Computed values

At the two-component LDA level, Zr3Hg (space group Pm-3m) shows a defect-free positron lifetime τ_bulk of 150 ps. According to r²SCAN, SrNdAlO4 (space group I4mm) has a theoretical density of 6.21 g cm⁻³ and a formation energy with respect to competing phases of -1 meV atom⁻¹. At the r²SCAN level, orthorhombic EuGe2Ni (space group Cmcm) shows a site magnetic moment (max.) of 6.72 μB, a net magnetization of 0.00 T, an abs(P(E_F)) of 0.0 % and an energy gain of the FM state over the most stable alternative spin configuration of -18 meV per magnetic atom. According to PBEsol, CaMgSi (space group Pnma) has a volume per atom of 22.3 Å3/atom. As measured, it has a volume of 22.93 Å³/atom (296 K, diffraction). At the VASP (PBEsol with hybrid band edges) level, Na-doped SnSe (10^18.63 cm⁻³) grown at 500 °C with an anion share of 1 shows a log10 hole carrier concentration (cm-3) of 19.09, an acceptor ionization energy of 0.00163 eV and a chemical potential excess over saturation of -0.385 eV. At the vdW-DF-cx level, 1T-palladium ditelluride shows a magnetic moment per atom of 0.00 Bohr magnetons per atom. According to r²SCAN, BaAlO(BO3) (space group C2/c) has a volume per atom of 15.2 Å3/atom. At the r²SCAN+rVV10, against HSE06's band edges level, P on S's site in CsBS2 (space group C2/c) shows a donor level below the CBM of 3.37 eV, a height of the impurity acceptor level above the valence-band edge of 1.89 eV and a deepest defect energy level (above the VBM or below the CBM, whichever is closer) of 1.89 eV. At the r²SCAN+rVV10 level, orthorhombic As4CsRhRu3 (space group Pma2) shows a volume per atom of 26.6 Å3/atom. According to r²SCAN, the (211) surface of Mg2Pt (space group I4/mcm) has an E_surf of 1.23 J/m^2. At the PBE level, the (111) surface of FeSi2 (space group Fm-3m) shows a workfunction of 4.99 eV. Measurements on FeSi2 (Cmce) find a work function of 4.7 eV (film, ultraviolet photoelectron spectroscopy). According to VASP (r²SCAN), GaAs with 8×10¹⁵ cm⁻³ Si at +0.35% strain has an E_bind of 25.0 meV, a root mean square (RMS) radius of 3.87 nm and a carrier freeze-out temperature of 76.3 K. At the RPBE level, monoclinic Ga11Re10Si9(010) surface (space group P2) (remark: on the Ga4Si side of (010), nearest to Si) shows a final-state energy E_FS for CO dissociation (adjacent fragments, RPBE) of -0.90 eV. At the HSE06 level, fluorite-type barium bromide shows a calculated smallest valence-to-conduction band separation at the same k-point of 5.90 eV. At the r²SCAN+rVV10 level, tetragonal LaNiSi (space group I41md) shows a volume per atom of 20.2 Å3/atom. According to r²SCAN, Cu3Al (space group Pmmn) has a magnetic moment per atom of 0.00 Bohr magnetons per atom. At the r²SCAN+rVV10 level, orthorhombic cadmium(II) chloride(110) surface (space group Pnnm) (against: Si) shows an ionization energy calculated with the slab's functional of 8.40 eV and an electron affinity (EA) from the exchange-correlation functional used for the slab of 5.05 eV. At the r²SCAN+rVV10 level, 2H-LiNbS2 (space group P63/mmc) shows a magnetic moment per atom of 0.00 Bohr magnetons per atom. According to PBE, tetragonal CsRh2S2(001) surface (space group I4/mmm) has an E_surf of 0.24 J/m^2. According to r²SCAN+rVV10, tetragonal B2C2Ce (space group P4/mbm) has a magnetic moment per atom of 0.19 Bohr magnetons per atom. At the HSE06 level, isolated zirconium in 3.25-nm-thick HfO2 atop 1.4-nm-thick SiO2 with a dipole potential step of +0.4 V shows an E_b of 0.000 eV. According to r²SCAN, hexagonal molybdenum phosphide has a heat of formation of -0.71 eV atom⁻¹. At the r²SCAN with broken-symmetry determinants level, NV (charge state −1) in diamond with a C-13 isotope fraction of 2.45% under an applied strain of (+0.6, +0.6, 0)% shows a singlet energy relative to the triplet of 0.29 eV. At the r²SCAN level, Si: the Si(001) surface with 3 O added, structure 557d92 shows a relative energy (starting structure = 0) of -1.08 eV.